Crystal & Symmetry & System & measured & Theory & Remark & Result \\
\hline
Y₆Zn₅Sn & C2/m & Ni_Zn center (site 2 of 3), site fraction 1/10 & - & WC & doubtful: it includes the strain energy of another functional's geometry & energy of substitution 0.02 eV \\
Zr₂Ir₃PtSi₄ & C222 & - & - & DFT (LDA) & - & density of states N(E) averaged over approximately EF ± 0.4 eV 0.393 states/eV per atom \\
SrMg₂PtSi & I4mm & Ag_Pt center, site fraction 1/5 & - & AM05 & doubtful: it includes the strain energy of another functional's geometry & energy of substitution 1.30 eV \\
Pt₅Se₆Te₄ & P3̄m1 & Nb_Pt center (next to 3 Se and 3 Te), site fraction 1/20 & - & DFT (LDA) & doubtful: it includes the strain energy of another functional's geometry & energy of substitution 0.64 eV \\
ZrCuAl(112̄0) surface & P6̄m2 & 4.2 Å thin film & - & PET-MAD-S 1.6 (machine-learned potential) & - & specific surface energy 1.81 J/m² \\
Sc2Ir3Ga & P-3m1 & Zn substituting for Ga, 1 in 6 & - & r2SCAN+SOC & - & density of states N(E) averaged over approximately EF ± 0.4 eV 0.182 states/eV per atom \\
iron chromium sulfide(001) surface & C2/m & 10.2 Å thin film & - & hybrid DFT (HSE06) & doubtful: the result may have an error that comes from the set-up or the analysis & WF 5.08 eV \\
RbAgI₂ & I4̄m2 & Agᵢ (q = 0) center, 36-atom supercell, referenced to the pure elements & - & hybrid DFT (HSE06) & doubtful: it includes the strain energy of another functional's geometry & energy of formation 2.18 eV \\
V6IrAl & Pm-3 & neutral V-on-Ir antisite, 32-atom cell & - & optB88-vdW & - & density of states N(E) averaged over approximately EF ± 0.4 eV 0.971 states/eV per atom \\
CaPdZnGa & R3m & - & - & SevenNet-0 (machine-learned potential) & - & lowest zone-center optical phonon frequency (negative if imaginary) 53.82 1/cm \\
BaLaNO(100) surface & Pca2₁ & 3.7 Å thin film & - & hybrid DFT (HSE06) & - & IP 2.31 eV \\
Hf₁₂TiAl₃ & P4/mmm & - & - & TM & - & density of states N(E) averaged over approximately EF ± 0.4 eV 1.005 states/eV per atom \\
SbI₃Cl₈ & P1̄ & Se_I center (next to 2 I), x_Se = 16.7% & - & HSE06@PBE & doubtful & calculated max. energy gap near EF 0.705 eV \\
Hf3ZrRu4Co16 & P-43m & - & - & DFT (r2SCAN) & - & atomic volume 12.8 Å^3/atom \\
Cd₅ZnSe₆ & P1 & Al_Cd center (site 1 of 5), site fraction 1/10 & - & PET-OMAD-S (machine-learned potential) & - & energy of substitution -0.10 eV \\
manganese dicyanamide & P4₂/mnm & - & MnC4N6 (Pnnm): ordered moment = 4.61 μB (for Mn, neutron powder diffraction) & DFT (r2SCAN) & not the ground state & largest atomic spin magnetic moment 4.355 μ_B \\
Ba2NiSi3 & P-62m & Sb substituting for Si (site 1 of 2), 1 in 18 & - & r2SCAN+SOC & - & density of states N(E) averaged over approximately EF ± 0.4 eV 0.343 states/eV per atom \\
Zr6MoAg & C2/m & - & - & DFT (PBEsol) & doubtful: it relaxed to a cell whose proportions differ from the given one's by over 8% & E_form -0.03 eV atom⁻¹ \\
HgGeSe(110) surface & Pmn2₁ & 13.3 Å thin film & - & DFT (PBEsol) & - & CBM depth below vacuum 4.53 eV \\
Cu3Au-type Pd₃Sn & - & Pt_Sn center, site fraction 1/8 & - & DFT (r2SCAN) & - & unit cell dimension a 3.990 Å; average distance from the dopant site to its 12 nearest neighbors 2.817 Å; volumetric strain based on volume per atom -0.922 % \\
Ti₆CN & P3̄1c & - & - & SG4 & - & density of states N(E) averaged over approximately EF ± 0.4 eV 0.952 states/eV per atom \\
VW₂GeSi₅(010) surface & Fmm2 & 6.8 Å thin film & - & hybrid DFT (HSE06) & doubtful: it includes the strain energy of another functional's geometry & specific surface energy 2.63 J/m² \\
CsCl-type ruthenium monosilicide & Pm3̄m & Cu_Si center, site fraction 1/16 & - & hybrid DFT (HSE06) & - & density of states N(E) averaged over approximately EF ± 0.4 eV 0.159 states/eV per atom \\
Fr₂PtH₂ & I4/mmm & - & - & HISS & - & calculated VBM–CBM gap 2.18 eV \\